Computed values

| formula | symmetry | measured | method | net magnetic moment [μB/atom] |
|---|---|---|---|---|
| PtY₂ | No. 62 | - | r2SCAN | 0.00 |
| BSiY | No. 109 | - | r2SCAN | 0.00 |
| Na2BeSnS4 | I-42m | - | r2SCAN | 0.00 |
| GaGe₃Ir₂ | No. 8 | - | r2SCAN | 0.00 |
| Na₂TeO₃ (sodium tellurite) | No. 14 | - | r2SCAN | 0.00 |
| CsInMo₂O₈ | No. 148 | - | r2SCAN | 0.00 |
| matlockite-type SrBrF | P4/nmm | - | r2SCAN | 0.00 |
| GeLiNO | No. 29 | - | r2SCAN+rVV10 | 0.00 |
| BrN₄Rb | No. 139 | - | r2SCAN+rVV10 | 0.00 |
| CdHf₂N | No. 194 | - | r2SCAN | 0.00 |
| NaSbBr2F2 | Cmm2 | - | r2SCAN | 0.00 |
| SbOBr (antimony oxybromide) | No. 63 | - | r2SCAN+D4 | 0.00 |
| Ag₃In₂Li₃ | No. 160 | - | r2SCAN | 0.00 |
| Ta2ReSe6 | Cm | - | optB88-vdW | 0.00 |
| InNa₂O₄Sc | No. 166 | - | r2SCAN+rVV10 | 0.00 |
| AlPSe4 | I222 | - | r2SCAN+rVV10 | 0.00 |
| SrBePH | P3m1 | - | r2SCAN | 0.00 |
| H₃NaPd | No. 221 | - | r2SCAN | 0.00 |
| LiBF₄ (lithium tetrafluoroborate) | No. 141 | - | PBEsol | 0.00 |
| AgCrSe₂ (silver chromium diselenide) | No. 160 | saturation moment per atom 0.7 μB (hexagonal delafossite-type, polar R3m, single crystal, in a saturating field, pulsed-field magnetization) | r2SCAN+rVV10 | 0.00 |
| PPaPt | No. 187 | - | PBE | 0.00 |
| LiPaRh2 | Fm-3m | - | r2SCAN | 0.00 |
| SrNbO₂N (strontium niobium oxynitride) | No. 108 | - | r2SCAN+rVV10 | 0.00 |
| Ca₂I₆Sr | No. 149 | - | r2SCAN+rVV10 | 0.00 |